According to DFT-LDA, Zn2AsBr (P3m1) (+3% biaxial strain in the (11-20) plane) has a unit cell dimension a of 4.125 Å, a lattice parameter c of 6.864 Å, a calculated density of 4.813 g/cc, a mean nearest-neighbour distance of 2.408 Å, a d_min(Br–first shell) of 2.602 Å and a longest Br bond length in the first coordination shell of 3.122 Å.

At the DFT (PBEsol) level, Sr2TiRuO6 (P4/mmm) (at 6 GPa) (remark: doubtful) shows a spin polarization P close to the Fermi level of 18.43 % and a maximum local spin moment of 0.321 Bohr magnetons.

At the GLLB-SC level, ZrSnGeSi3N8 (No. 160) (under uniaxial strain of +1.2% in the [0001] direction) shows a calculated band-gap energy of 2.0 eV.

According to DFT (PBE), Zn2SSe (No. 11) has a mean atomic volume of 23 Å^3/atom.

At the DFT (PBEsol) level, AlGe2TaO6 (P4/mmm) (remark: doubtful) shows an orientationally averaged effective hole mass (harmonic average) of 0.443 m0.

According to PET-OMAD-S (machine-learned potential), HfSi (No. 194) has a mean atomic volume of 19 Å^3/atom. Experiment gives HfSi (Pnma) a volume of 16.97 Å³/atom (diffraction).

At the DFT (PBEsol) level, pyrargyrite Ag3SbS3 (No. 161) (-2.4% biaxial (0001) strain at constant perpendicular cell length) shows an elastic strain energy of 6.814 meV atom⁻¹ and a mean biaxial stress (tension positive) of -2.235 GPa.

According to r2SCAN meta-GGA, SrAg2ZrSe4 (No. 35) (remark: doubtful: it relaxed to a cell whose proportions differ from the given one's by over 8%) has a calculated band-gap energy of 1.0 eV.